Relaxed structures from a DFT study of Li on As's site in As2Se3 (P21/c)

They can include metastable forms and reference structures, such as a clean host or a free molecule. Learned potentials proposed many of the starting structures, and made any amorphous part.

A periodic cell (As23LiSe36), relaxed in r2SCAN+rVV10 with forces of up to 0.12 eV/Å left:
60
Lattice="0 9.9959 0 0.1042 0 12.0943 12.9675 0 0.0064" pbc="T T T"
As 3.761 6.797 0.124
As 8.097 6.785 0.142
As 12.364 6.751 0.141
Se 4.417 8.847 1.171
Se 8.778 8.819 1.201
Se 0.036 8.752 1.257
Se 6.285 2.099 1.48
Se 2.062 1.66 1.588
Se 10.563 1.969 1.559
Se 6.555 5.954 1.849
Se 2.29 5.917 1.853
Se 10.873 5.878 1.869
As 1.66 8.012 2.885
As 10.302 7.99 2.899
As 5.974 8.069 2.853
As 0.479 2.793 3.121
As 4.87 3.08 3.239
As 9.161 3.022 3.266
Se 12.897 0.718 4.195
Se 8.472 0.896 4.202
Se 4.296 0.959 4.245
Se 0.268 6.974 4.596
Se 8.891 6.955 4.602
Se 4.579 7.051 4.584
Se 2.002 3.756 4.739
Se 10.808 3.664 4.902
Se 6.437 3.848 4.913
As 2.632 1.771 5.911
As 11.394 1.564 5.963
As 7.06 1.78 5.954
As 10.352 8.124 6.194
As 1.622 8.244 6.2
As 5.964 8.28 6.194
Se 2.321 6.186 7.204
Se 10.961 6.071 7.279
Se 6.637 6.24 7.258
Se 4.032 2.972 7.525
Se 8.539 3.025 7.529
Se 12.778 2.543 7.568
Se 0.101 9.031 7.947
Se 4.439 9.127 7.899
Se 8.852 9.096 7.873
As 12.521 6.892 8.935
As 3.861 7 8.89
As 8.212 7.012 8.927
Li 10.731 1.829 8.952
As 2.636 2.045 9.317
As 7.122 2.075 9.278
Se 2.101 4.277 10.108
Se 6.555 4.183 10.287
Se 11.296 3.931 10.482
Se 2.449 8.018 10.614
Se 6.822 8.044 10.64
Se 11.133 8.005 10.631
Se 8.823 1.29 10.838
Se 4.353 1.323 10.891
Se 0.696 1.413 11.83
As 0.426 3.78 11.782
As 4.997 3.337 11.984
As 9.488 3.298 12.027

A periodic cell (As47LiSe72, charge +2), relaxed in r2SCAN+rVV10:
120
Lattice="0.1042 9.9959 12.0943 -0.1042 9.9959 -12.0943 -12.9675 9.9959 -0.0064" pbc="T T T"
Se -2.494 11.973 -10.602
Se -6.41 15.869 -10.247
As -11.333 17.992 -9.252
As -3.946 12.973 -8.875
Se -0.347 10.795 -7.954
Se -4.442 10.86 -7.817
Se -12.758 16.981 -7.536
Se -8.422 16.98 -7.519
Se -6.608 13.769 -7.203
Se -2.369 13.828 -7.242
As -6.027 11.692 -6.161
As -1.532 11.855 -6.153
As -10.198 21.52 -6.124
As -2.68 8.191 -5.98
As -11.375 18.218 -5.937
As -7.024 18.214 -5.932
Se -12.708 23.272 -5.193
Se -2.067 6.178 -4.862
Se -10.746 16.186 -4.856
Se -6.416 16.174 -4.845
Se -2.052 16.16 -4.815
Se -8.943 12.994 -4.567
Se -8.893 22.9 -4.594
Se -4.653 12.898 -4.498
Se -4.275 9.083 -4.316
Se -12.878 19.117 -4.214
Se -8.544 19.097 -4.222
Se -4.218 19.066 -4.19
As -4.803 6.989 -3.197
As -0.503 7.012 -3.202
Li -3.06 11.13 -3.173
As -9.16 16.993 -3.21
As -4.844 16.969 -3.184
As -0.457 16.983 -3.187
As -10.363 11.989 -2.844
As -6.215 11.992 -2.802
As -10.262 21.981 -2.788
As -5.942 21.951 -2.845
Se -1.94 13.41 -1.992
Se -2.253 4.089 -1.857
Se -10.957 14.118 -1.865
Se -6.698 14.146 -1.847
Se -10.763 24.128 -1.811
Se -6.208 7.977 -1.465
Se -1.929 8.023 -1.49
Se -10.555 18.013 -1.48
Se -6.246 17.982 -1.462
Se -1.884 17.96 -1.464
Se -0.458 11.707 -1.343
Se -0.103 1.204 -1.176
Se -8.661 21.181 -1.171
Se -4.374 21.177 -1.173
Se -4.662 11.127 -1.116
Se -8.804 11.235 -1.129
As -3.714 13.171 -0.234
As -12.486 13.288 -0.168
As -3.761 3.25 -0.127
As -8.196 13.322 -0.11
As -8.017 23.232 -0.108
As -12.237 23.372 -0.025
As -4.797 6.738 0.129
As -0.505 6.796 0.093
As -4.85 16.734 0.121
As -0.474 16.749 0.124
As -9.18 16.761 0.122
As -9.102 26.761 0.116
Se -12.869 18.856 1.133
Se -8.458 8.808 1.195
Se -4.175 8.783 1.208
Se -8.529 18.797 1.195
Se -4.204 18.775 1.184
Se -12.792 28.792 1.182
Se -2.414 12.016 1.425
Se -11.109 12.045 1.498
Se -6.753 12.119 1.485
Se -10.955 21.956 1.451
Se -6.644 21.969 1.492
Se -1.978 5.9 1.826
Se -10.731 15.933 1.835
Se -6.364 15.891 1.85
Se -1.994 15.875 1.82
Se -10.599 25.886 1.843
As -2.602 17.983 2.812
As -11.281 18.061 2.813
As -6.893 7.984 2.855
As -2.583 7.994 2.86
As -6.953 18 2.853
As -12.716 12.894 3.088
As -3.794 13.051 3.189
As -12.395 22.969 3.192
As -8.068 22.988 3.206
As -8.073 13.082 3.267
Se -4.361 10.909 4.147
Se -8.665 10.905 4.153
Se -0.038 10.864 4.186
Se -8.677 20.876 4.209
Se -3.987 6.969 4.585
Se -12.649 17.015 4.567
Se -8.366 16.986 4.579
Se -3.993 16.971 4.551
Se -2.161 13.784 4.822
Se -10.833 23.778 4.846
Se -6.48 13.794 4.92
Se -11.155 13.605 5.044
As -5.817 11.715 5.924
As -1.559 11.726 5.898
As -10.204 21.729 5.918
As -6.955 18.23 6.148
As -2.598 8.194 6.192
As -11.258 18.275 6.153
Se -10.579 16.236 7.217
Se -6.283 16.202 7.238
Se -4.429 12.962 7.511
Se -0.171 12.963 7.5
Se -12.764 19.099 7.89
Se -8.424 19.121 7.891
As -9.01 17.013 8.897
As -1.578 11.959 9.235
Se -6.428 14.078 10.237
Se -10.409 18.012 10.634

A periodic cell (As47LiSe72, charge +2), relaxed in r2SCAN+rVV10:
120
Lattice="0.1042 9.9959 12.0943 -0.1042 9.9959 -12.0943 -12.9675 9.9959 -0.0064" pbc="T T T"
Se -2.491 12.044 -10.618
Se -6.422 15.935 -10.3
As -11.374 17.941 -9.304
As -3.887 13.05 -8.878
Se -4.449 10.93 -7.866
Se -0.226 10.904 -7.889
Se -12.774 16.977 -7.572
Se -8.407 17.017 -7.554
Se -6.618 13.824 -7.208
Se -2.321 13.841 -7.189
As -6.002 11.756 -6.176
As -1.662 11.797 -6.136
As -10.406 21.738 -6.134
As -2.681 8.201 -6.023
As -11.345 18.235 -5.988
As -7.03 18.263 -5.948
Se -2.072 6.2 -4.879
Se -10.739 16.207 -4.885
Se -6.413 16.219 -4.872
Se -2.047 16.229 -4.875
Se -8.945 13.033 -4.588
Se -0.14 13.043 -4.607
Se -4.615 12.965 -4.514
Se -9.038 22.984 -4.497
Se -4.317 9.081 -4.396
Se -12.87 19.131 -4.289
Se -8.571 19.129 -4.26
Se -4.22 19.112 -4.233
Li -3.114 11.034 -3.318
As -4.821 7.007 -3.247
As -0.487 7.043 -3.237
As -9.15 17.025 -3.238
As -4.831 17.009 -3.221
As -0.48 17.065 -3.237
As -10.366 12.035 -2.859
As -5.962 22.033 -2.866
As -6.174 12.058 -2.823
As -10.322 22.047 -2.664
Se -0.957 12.175 -2.542
Se -2.259 4.143 -1.86
Se -10.952 14.152 -1.862
Se -2.203 14.089 -1.797
Se -6.668 14.182 -1.823
Se -10.793 24.293 -1.793
Se -6.198 8.058 -1.518
Se -1.909 8.088 -1.538
Se -6.243 18.025 -1.507
Se -10.549 18.065 -1.526
Se -1.938 18.07 -1.538
Se -0.099 1.245 -1.183
Se -4.558 11.202 -1.187
Se -8.788 11.261 -1.172
Se -4.403 21.241 -1.191
Se -8.649 21.272 -1.131
As -3.782 13.24 -0.163
As -3.768 3.301 -0.127
As -12.453 13.299 -0.129
As -8.191 13.321 -0.1
As -7.977 23.318 -0.098
As -0.562 16.854 0.045
As -4.793 6.809 0.081
As -0.504 6.855 0.053
As -9.184 16.809 0.078
As -4.856 16.777 0.081
As -11.945 24.086 0.315
Se -4.206 18.822 1.144
Se -12.861 18.916 1.088
Se -8.481 8.875 1.197
Se -4.191 8.852 1.167
Se -8.508 18.839 1.152
Se -12.769 28.832 1.15
Se -2.406 12.018 1.428
Se -11.06 22.149 1.367
Se -11.057 12.07 1.488
Se -6.793 12.09 1.502
Se -6.621 22.051 1.495
Se -10.469 25.829 1.748
Se -1.995 5.971 1.783
Se -6.36 15.907 1.795
Se -2.007 15.939 1.771
Se -10.72 15.993 1.794
As -6.881 8.041 2.836
As -2.592 8.062 2.814
As -6.949 18.015 2.809
As -2.616 18.039 2.786
As -11.287 18.116 2.771
As -12.515 13.033 3.202
As -3.8 13.022 3.166
As -12.503 23.018 3.231
As -8.069 23.036 3.204
As -8.164 13.085 3.255
Se -4.401 10.917 4.174
Se -0.074 10.884 4.169
Se -8.758 10.961 4.245
Se -8.686 20.925 4.19
Se -3.993 7.023 4.537
Se -8.378 17 4.518
Se -3.986 16.978 4.505
Se -12.665 17.086 4.513
Se -2.204 13.806 4.822
Se -10.883 23.811 4.838
Se -11.002 13.809 4.942
Se -6.535 13.832 4.876
As -5.874 11.779 5.917
As -1.581 11.76 5.91
As -10.211 21.768 5.903
As -2.607 8.265 6.136
As -6.954 18.238 6.079
As -11.255 18.305 6.111
Se -6.295 16.207 7.191
Se -10.624 16.255 7.183
Se -4.449 13.023 7.485
Se -0.187 13.007 7.495
Se -8.418 19.147 7.813
Se -12.748 19.171 7.844
As -9.006 17.036 8.806
As -1.584 12.014 9.245
Se -6.421 14.163 10.228
Se -10.359 18.068 10.57
As -8.859 16.891 12.072

A periodic cell (As23LiSe36, charge +2), relaxed in r2SCAN+rVV10 with forces of up to 0.11 eV/Å left:
60
Lattice="0 9.9959 0 0.1042 0 12.0943 12.9675 0 0.0064" pbc="T T T"
As 8.132 6.761 0.121
As 12.457 6.836 0.08
As 3.804 6.857 0.108
Se 0.118 8.904 1.096
Se 8.776 8.789 1.194
Se 4.482 8.863 1.21
Se 10.556 2.029 1.443
Se 1.906 2.062 1.511
Se 6.286 2.125 1.525
Se 6.588 5.9 1.815
Se 10.968 5.898 1.768
Se 2.26 5.99 1.813
As 10.366 7.974 2.819
As 1.67 8.103 2.799
As 6.034 8.005 2.853
As 0.256 2.881 3.096
As 9.087 3.041 3.184
As 4.926 3.136 3.272
Se 12.712 0.761 4.077
Se 8.637 0.889 4.213
Se 4.311 0.96 4.155
Se 8.975 6.928 4.536
Se 0.306 7.019 4.53
Se 4.595 6.994 4.553
Se 10.679 3.817 4.842
Se 6.528 3.823 4.94
Se 1.73 3.586 5.137
As 7.105 1.708 5.918
As 11.445 1.776 5.854
As 2.918 1.545 6.006
As 10.395 8.112 6.119
As 6.024 8.198 6.134
As 1.675 8.275 6.135
Se 0.256 3.151 6.944
Se 2.351 6.255 7.212
Se 11.053 6.129 7.261
Se 6.659 6.18 7.252
Se 4.196 2.965 7.533
Se 8.517 2.865 7.596
Se 8.803 9.032 7.773
Se 4.546 9.139 7.848
Se 0.165 9.14 7.873
Li 10.083 1.027 8.921
As 8.238 6.96 8.905
As 12.592 7.026 8.904
As 3.909 7.059 8.885
As 2.794 2.048 9.334
As 6.951 1.965 9.279
Se 11.127 3.496 10.086
Se 6.495 4.134 10.232
Se 2.329 4.221 10.291
Se 6.841 7.989 10.604
Se 11.133 8.029 10.581
Se 2.522 8.105 10.599
Se 12.625 1.801 10.704
Se 8.489 1.129 10.984
Se 4.346 1.249 11.01
As 9.374 3.203 11.854
As 5 3.343 11.992
As 0.79 3.49 12.015

A periodic cell (As23LiSe36, charge +1, atomic moments summing to 0.6 μB), relaxed in r2SCAN+rVV10:
60
Lattice="0 9.9959 0 0.1042 0 12.0943 12.9675 0 0.0064" pbc="T T T"
As 0.745 3.556 0.025
As 3.85 6.845 0.125
As 12.485 6.763 0.125
As 8.158 6.751 0.166
Se 0.102 8.872 1.075
Se 8.839 8.808 1.187
Se 4.529 8.888 1.171
Se 2.054 2.105 1.458
Se 6.232 2.143 1.511
Se 10.446 2.054 1.553
Se 2.324 6.021 1.841
Se 6.614 5.94 1.871
Se 11.011 5.912 1.876
As 1.696 8.158 2.773
As 10.412 8.03 2.852
As 6.059 8.073 2.855
As 0.54 3.02 3.176
As 4.796 3.139 3.238
As 9.046 3.075 3.277
Se 0.077 0.798 3.931
Se 8.299 0.93 4.101
Se 4.221 0.998 4.207
Se 0.354 7.086 4.532
Se 9.025 6.952 4.571
Se 4.619 7.086 4.565
Se 1.964 3.831 4.945
Se 10.739 3.543 4.966
Se 6.336 3.877 4.953
As 11.253 1.269 5.522
As 2.691 1.783 5.941
As 6.928 1.762 5.916
As 10.464 8.062 6.186
As 1.743 8.291 6.151
As 6.049 8.274 6.168
Se 2.405 6.249 7.204
Se 6.705 6.229 7.231
Se 11.083 6.019 7.29
Se 12.419 1.802 7.508
Se 8.439 2.898 7.543
Se 4.094 3.027 7.542
Se 8.921 9.027 7.835
Se 4.557 9.144 7.891
Se 0.237 9.037 7.978
Li 10.201 1.398 8.862
As 3.96 7.036 8.895
As 8.27 6.955 8.921
As 12.587 6.857 8.957
As 6.924 1.996 9.259
As 2.722 2.072 9.316
Se 6.478 4.147 10.228
Se 2.23 4.241 10.247
Se 11.073 3.588 10.307
Se 11.149 7.916 10.607
Se 6.877 7.974 10.629
Se 2.553 8.057 10.61
Se 8.493 1.146 10.94
Se 4.311 1.28 10.959
Se 12.541 1.872 10.98
As 9.253 3.194 11.973
As 4.954 3.36 11.977

A periodic cell (As23LiSe36, charge +1, atomic moments summing to 0.7 μB), relaxed in r2SCAN+rVV10 with forces of up to 0.12 eV/Å left:
60
Lattice="0 9.9959 0 0.1042 0 12.0943 12.9675 0 0.0064" pbc="T T T"
As 3.789 6.829 0.127
As 12.449 6.827 0.116
As 8.112 6.741 0.152
Se 0.093 8.906 1.119
Se 8.761 8.788 1.196
Se 4.472 8.855 1.194
Se 2.013 2.042 1.49
Se 10.544 1.974 1.509
Se 6.269 2.113 1.514
Se 10.961 5.91 1.814
Se 2.246 5.992 1.833
Se 6.572 5.903 1.854
As 10.354 8.004 2.838
As 1.661 8.117 2.814
As 6.01 8.021 2.864
As 0.501 2.976 3.183
As 9.135 3.009 3.246
As 4.882 3.09 3.272
Se 12.908 0.848 4.149
Se 8.597 0.875 4.244
Se 4.29 0.953 4.213
Se 0.301 7.05 4.549
Se 4.577 7.004 4.568
Se 8.971 6.953 4.56
Se 2.025 3.782 4.919
Se 6.472 3.811 4.948
Se 10.743 3.793 4.87
As 2.742 1.708 5.948
As 7.065 1.709 5.931
As 11.555 1.814 5.962
As 10.384 8.143 6.148
As 6 8.216 6.154
As 1.682 8.282 6.169
Se 0.134 3.072 7.219
Se 2.339 6.241 7.23
Se 6.653 6.185 7.245
Se 11.044 6.133 7.26
Se 4.127 2.978 7.541
Se 8.489 2.878 7.604
Se 8.792 9.034 7.807
Se 0.165 9.115 7.91
Se 4.519 9.118 7.876
Li 10.028 1.102 8.946
As 8.221 6.949 8.915
As 3.907 7.027 8.902
As 12.581 6.991 8.919
As 2.731 2.027 9.304
As 6.907 1.985 9.28
Se 11.135 3.287 10.118
Se 6.472 4.137 10.258
Se 2.237 4.186 10.274
Se 6.818 7.958 10.621
Se 11.122 8 10.598
Se 2.511 8.07 10.613
Se 12.646 1.657 10.874
Se 8.407 1.085 10.989
Se 4.317 1.261 10.976
As 9.377 3.11 11.903
As 4.965 3.33 12.007
As 0.801 3.416 12.066

A periodic cell (As23LiSe36, charge +1, atomic moments summing to 0.7 μB), relaxed in r2SCAN+rVV10:
60
Lattice="0 9.9959 0 0.1042 0 12.0943 12.9675 0 0.0064" pbc="T T T"
As 3.802 6.843 0.106
As 8.111 6.826 0.131
As 12.411 6.805 0.144
Se 0.034 8.815 1.233
Se 4.453 8.898 1.15
Se 8.81 8.859 1.185
Se 10.558 2.073 1.537
Se 6.276 2.205 1.468
Se 2.088 1.672 1.672
Se 10.913 5.905 1.847
Se 2.299 5.963 1.81
Se 6.587 5.989 1.839
As 1.681 8.054 2.833
As 6.003 8.111 2.825
As 10.349 8.027 2.86
As 0.476 2.805 3.169
As 9.15 3.114 3.242
As 4.848 3.173 3.211
Se 8.371 0.985 4.065
Se 12.871 0.696 4.181
Se 4.249 1.024 4.172
Se 0.323 6.986 4.56
Se 8.947 6.966 4.571
Se 4.6 7.094 4.55
Se 1.906 3.765 4.868
Se 6.385 3.934 4.913
Se 10.794 3.618 4.979
As 11.139 1.367 5.766
As 2.712 1.784 5.925
As 7.002 1.833 5.893
As 1.728 8.241 6.114
As 10.422 8.084 6.153
As 5.995 8.313 6.153
Se 2.387 6.219 7.191
Se 6.671 6.281 7.241
Se 11.006 6.062 7.302
Se 4.1 3.016 7.522
Se 8.52 2.96 7.481
Se 12.393 1.874 7.747
Se 8.897 9.084 7.814
Se 0.256 9.024 7.934
Se 4.483 9.161 7.866
As 12.547 6.892 8.943
As 3.918 7.049 8.888
As 8.228 7.026 8.926
Li 10.644 0.627 9.242
As 7.094 2.061 9.237
As 2.69 2.092 9.305
Se 2.118 4.327 10.052
Se 6.54 4.197 10.207
Se 11.441 3.838 10.344
Se 11.13 8.01 10.594
Se 2.495 8.068 10.601
Se 6.853 8.1 10.62
Se 4.348 1.349 10.907
Se 8.749 1.346 10.885
As 0.448 3.867 11.756
Se 0.737 1.506 11.897
As 4.991 3.403 11.929
As 9.589 3.382 11.91

A periodic cell (As23LiSe36, charge +2), relaxed in HSE06:
60
Lattice="0 9.9959 0 0.1042 0 12.0943 12.9675 0 0.0064" pbc="T T T"
As 3.784 6.804 0.168
As 8.099 6.752 0.189
As 12.477 6.826 0.192
Se 4.441 8.827 1.229
Se 8.751 8.785 1.234
Se 0.107 8.907 1.155
Se 1.701 2.061 1.352
Se 6.285 2.081 1.529
Se 10.578 2.086 1.487
Se 2.208 5.997 1.849
Se 6.562 5.93 1.876
Se 10.957 5.962 1.863
As 1.661 8.109 2.837
As 5.997 8.029 2.886
As 10.344 8.045 2.877
As 0.181 2.926 3.028
As 9.13 3.018 3.258
As 4.956 3.079 3.271
Se 12.693 0.841 4.066
Se 4.326 0.941 4.167
Se 8.688 0.902 4.292
Se 4.594 7.041 4.604
Se 8.979 7.035 4.613
Se 0.297 7.077 4.578
Se 6.52 3.775 4.946
Se 10.72 3.847 4.852
Se 1.794 3.609 4.996
As 2.852 1.575 5.935
As 11.532 1.856 5.897
As 7.132 1.705 5.967
As 5.994 8.232 6.195
As 10.391 8.198 6.204
As 1.676 8.266 6.199
Se 0.363 3.256 6.845
Se 2.337 6.242 7.244
Se 6.67 6.216 7.269
Se 11.043 6.181 7.271
Se 4.165 2.869 7.519
Se 8.507 2.865 7.606
Se 0.171 9.099 7.944
Se 4.5 9.093 7.903
Se 8.838 9.051 7.904
As 3.897 7.01 8.919
As 8.225 6.953 8.942
As 12.599 6.974 8.922
As 7.056 1.933 9.294
As 2.783 2.042 9.341
Li 10.544 0.227 9.649
Se 12.344 2.276 10.272
Se 10.811 4.026 10.322
Se 6.5 4.058 10.257
Se 2.374 4.203 10.314
Se 11.112 7.877 10.63
Se 2.524 8.016 10.645
Se 6.847 7.964 10.656
Se 4.315 1.233 10.999
Se 8.593 1.209 11.026
As 0.69 3.559 11.901
As 5.007 3.284 12.005
As 9.249 3.284 12.024

A periodic cell (As23LiSe36, charge +1, net moment 1 μB), relaxed in HSE06 with forces of up to 0.15 eV/Å left:
60
Lattice="0 9.9959 0 0.1042 0 12.0943 12.9675 0 0.0064" pbc="T T T"
As 8.082 6.745 0.196
As 3.766 6.809 0.158
As 12.483 6.797 0.211
Se 0.061 8.916 1.124
Se 4.424 8.849 1.191
Se 8.749 8.79 1.212
Se 1.859 2.029 1.378
Se 6.286 2.078 1.499
Se 10.567 2.077 1.486
Se 2.208 6.046 1.862
Se 6.534 5.963 1.883
Se 10.954 5.975 1.893
As 1.626 8.172 2.817
As 5.973 8.078 2.866
As 10.339 8.076 2.871
As 0.464 2.999 3.138
As 4.898 3.057 3.234
As 9.176 3.033 3.258
Se 12.891 0.891 4.112
Se 8.631 0.922 4.248
Se 4.293 0.959 4.213
Se 0.285 7.131 4.564
Se 4.57 7.098 4.589
Se 8.97 7.068 4.606
Se 2.035 3.766 4.824
Se 6.464 3.803 4.896
Se 10.796 3.806 4.852
As 2.7 1.718 5.888
As 7.104 1.755 5.93
As 11.564 1.82 5.935
As 10.39 8.208 6.209
As 1.659 8.297 6.205
As 5.97 8.269 6.197
Se 0.17 3.059 7.183
Se 2.308 6.243 7.215
Se 6.646 6.231 7.235
Se 11.041 6.159 7.226
Se 4.093 2.925 7.5
Se 8.512 2.903 7.552
Se 8.846 9.041 7.921
Se 4.469 9.083 7.914
Se 0.139 9.058 7.965
As 8.203 6.935 8.92
As 12.597 6.906 8.895
As 3.872 6.983 8.9
As 7.061 1.974 9.239
As 2.76 2.042 9.308
Li 10.558 0.142 9.779
Se 6.514 4.082 10.241
Se 10.891 3.914 10.32
Se 2.302 4.175 10.317
Se 12.373 2.117 10.441
Se 11.097 7.775 10.619
Se 6.838 7.943 10.647
Se 2.495 7.994 10.624
Se 4.348 1.243 10.93
Se 8.551 1.206 10.993
As 5.013 3.276 11.977
As 9.275 3.252 12.011
As 0.727 3.467 11.999

A periodic cell (As23LiSe36), relaxed in HSE06:
60
Lattice="0 9.9959 0 0.1042 0 12.0943 12.9675 0 0.0064" pbc="T T T"
As 0.822 3.546 0.062
As 3.804 6.835 0.133
As 12.456 6.753 0.145
As 8.119 6.746 0.165
Se 0.051 8.849 1.118
Se 8.793 8.786 1.186
Se 4.478 8.869 1.173
Se 2.085 2.056 1.461
Se 6.251 2.075 1.521
Se 10.479 2.008 1.554
Se 6.564 5.953 1.849
Se 10.954 5.916 1.855
Se 2.299 6.046 1.856
As 6.014 8.066 2.843
As 1.636 8.159 2.802
As 10.344 8.005 2.856
As 0.594 2.981 3.169
As 4.825 3.067 3.24
As 9.089 3.046 3.253
Se 0.077 0.838 4.046
Se 8.406 0.924 4.155
Se 4.242 0.966 4.241
Se 0.319 7.085 4.539
Se 8.963 6.964 4.56
Se 4.604 7.093 4.562
Se 10.768 3.644 4.843
Se 2.084 3.82 4.854
Se 6.368 3.829 4.922
As 11.41 1.534 5.767
As 2.646 1.775 5.914
As 6.992 1.752 5.907
As 10.4 8.08 6.178
As 1.645 8.266 6.213
As 6.006 8.258 6.177
Se 11.003 6.033 7.239
Se 2.362 6.217 7.199
Se 6.648 6.224 7.236
Se 12.626 2.382 7.534
Se 4.064 2.946 7.534
Se 8.448 2.936 7.513
Se 8.872 9.004 7.841
Se 0.085 8.96 7.935
Se 4.503 9.09 7.884
Li 10.457 1.677 8.759
As 12.566 6.817 8.895
As 8.229 6.943 8.902
As 3.898 6.996 8.881
As 7.036 1.982 9.249
As 2.739 2.043 9.33
Se 6.535 4.084 10.262
Se 2.329 4.193 10.302
Se 11.088 3.691 10.441
Se 11.153 7.839 10.594
Se 6.863 7.946 10.627
Se 2.509 7.998 10.603
Se 8.671 1.15 10.835
Se 4.369 1.251 10.925
Se 12.551 1.942 10.991
As 9.283 3.15 12.008
As 5.005 3.284 11.985

A periodic cell (As23LiSe36, charge -2), relaxed in HSE06:
60
Lattice="0 9.9959 0 0.1042 0 12.0943 12.9675 0 0.0064" pbc="T T T"
As 12.333 6.751 0.128
As 3.742 6.728 0.17
As 8.122 6.794 0.157
Se 0.081 8.812 1.163
Se 4.375 8.788 1.185
Se 8.73 8.864 1.165
Se 6.222 2.002 1.448
Se 2.051 2.016 1.482
Se 10.619 2.024 1.506
Se 2.204 5.921 1.851
Se 6.591 5.975 1.855
Se 10.817 5.993 1.858
As 1.588 8.029 2.847
As 5.96 8.068 2.843
As 10.29 8.112 2.842
As 0.664 3.005 3.148
As 4.787 2.968 3.178
As 9.192 3.005 3.186
Se 0.049 0.924 4.151
Se 8.516 0.922 4.185
Se 4.274 0.904 4.269
Se 0.226 7.015 4.584
Se 4.612 7.04 4.58
Se 8.914 7.09 4.568
Se 2.245 3.826 4.787
Se 6.37 3.81 4.809
Se 10.735 3.738 4.855
As 11.516 1.737 5.929
As 2.684 1.811 5.938
As 7.028 1.796 5.877
As 1.608 8.191 6.205
As 5.98 8.22 6.211
As 10.321 8.227 6.199
Se 6.677 6.186 7.238
Se 10.91 6.168 7.245
Se 2.258 6.148 7.252
Se 12.85 2.869 7.451
Se 8.466 2.979 7.453
Se 4.085 2.935 7.56
Se 0.111 9.021 7.912
Se 4.444 8.997 7.91
Se 8.787 9.063 7.888
As 3.84 6.89 8.899
As 12.447 6.928 8.934
As 8.228 6.965 8.914
As 2.611 1.944 9.271
As 7.221 1.969 9.253
Li 11.366 2.154 9.385
Se 6.541 4.02 10.282
Se 2.129 4.05 10.263
Se 11.055 4.348 10.574
Se 2.481 7.911 10.628
Se 6.817 7.947 10.628
Se 11.124 8.046 10.629
Se 9.039 1.333 10.698
Se 13.052 1.081 10.868
Se 4.279 1.169 10.864
As 0.564 3.066 11.92
As 4.942 3.178 11.925
As 9.463 3.349 11.959

A periodic cell (As23LiSe36, charge -1, net moment 1 μB), relaxed in HSE06 with forces of up to 0.10 eV/Å left:
60
Lattice="0 9.9959 0 0.1042 0 12.0943 12.9675 0 0.0064" pbc="T T T"
As 3.722 6.76 0.147
As 12.316 6.769 0.106
As 8.101 6.801 0.151
Se 0.015 8.841 1.123
Se 4.374 8.806 1.178
Se 8.715 8.86 1.181
Se 1.919 1.981 1.418
Se 6.287 2.028 1.47
Se 10.655 2.046 1.519
Se 2.165 5.963 1.817
Se 6.566 5.963 1.837
Se 10.814 5.984 1.84
As 1.571 8.077 2.797
As 5.95 8.053 2.833
As 10.279 8.089 2.846
As 0.582 2.967 3.159
As 4.886 3 3.198
As 9.305 3.007 3.266
Se 0.055 0.869 4.189
Se 4.33 0.919 4.241
Se 8.605 0.923 4.23
Se 0.231 7.034 4.538
Se 4.595 7.043 4.571
Se 8.909 7.044 4.563
Se 2.165 3.787 4.798
Se 6.457 3.809 4.841
Se 10.85 3.686 4.976
As 2.776 1.788 5.916
As 7.104 1.787 5.915
As 11.526 1.613 5.978
As 1.62 8.195 6.171
As 5.98 8.22 6.189
As 10.314 8.2 6.18
Se 2.264 6.157 7.225
Se 6.66 6.199 7.246
Se 10.899 6.16 7.261
Se 4.189 2.982 7.504
Se 8.516 2.988 7.513
Se 12.835 2.67 7.643
Se 0.108 9.01 7.878
Se 4.438 9.017 7.876
Se 8.791 9.064 7.864
As 3.834 6.921 8.88
As 12.443 6.941 8.93
As 8.216 6.981 8.916
As 2.804 1.961 9.23
As 7.195 2.003 9.286
Li 10.955 2.208 9.344
Se 2.212 4.043 10.258
Se 6.547 4.073 10.29
Se 10.947 4.374 10.548
Se 13.016 1.22 10.578
Se 2.471 7.942 10.602
Se 6.811 7.979 10.625
Se 11.098 8.051 10.61
Se 8.923 1.331 10.824
Se 4.396 1.194 10.879
As 0.572 3.143 11.84
As 5.002 3.214 11.958
As 9.425 3.387 12.022

A periodic cell (As23LiSe36, charge +2), relaxed in DD-RSH-CAM:
60
Lattice="0 9.9959 0 0.1042 0 12.0943 12.9675 0 0.0064" pbc="T T T"
As 3.784 6.807 0.169
As 8.099 6.754 0.19
As 12.477 6.828 0.194
Se 4.44 8.829 1.232
Se 8.75 8.786 1.236
Se 0.106 8.907 1.157
Se 1.699 2.061 1.35
Se 6.284 2.079 1.529
Se 10.576 2.084 1.485
Se 2.209 5.999 1.849
Se 6.562 5.932 1.876
Se 10.957 5.963 1.863
As 1.66 8.109 2.839
As 5.996 8.029 2.887
As 10.342 8.045 2.877
As 0.181 2.927 3.027
As 9.13 3.019 3.259
As 4.957 3.079 3.27
Se 12.693 0.843 4.066
Se 4.325 0.942 4.167
Se 8.688 0.903 4.292
Se 4.595 7.039 4.605
Se 8.98 7.033 4.614
Se 0.298 7.074 4.579
Se 6.521 3.775 4.944
Se 10.72 3.847 4.852
Se 1.793 3.611 4.996
As 2.85 1.576 5.933
As 11.534 1.858 5.898
As 7.132 1.706 5.966
As 5.995 8.23 6.197
As 10.392 8.195 6.204
As 1.676 8.263 6.2
Se 0.365 3.257 6.844
Se 2.336 6.24 7.246
Se 6.671 6.215 7.27
Se 11.044 6.179 7.272
Se 4.164 2.868 7.518
Se 8.505 2.867 7.605
Se 8.841 9.049 7.905
Se 0.171 9.096 7.944
Se 4.5 9.091 7.903
As 3.895 7.01 8.92
As 8.225 6.953 8.943
As 12.598 6.973 8.923
As 7.056 1.932 9.293
As 2.785 2.042 9.34
Li 10.545 0.228 9.651
Se 12.344 2.284 10.26
Se 10.808 4.026 10.32
Se 6.498 4.056 10.257
Se 2.377 4.202 10.316
Se 11.114 7.879 10.631
Se 2.525 8.019 10.646
Se 6.849 7.966 10.656
Se 4.314 1.232 10.999
Se 8.593 1.207 11.024
As 0.69 3.559 11.898
As 5.006 3.283 12.004
As 9.248 3.282 12.022
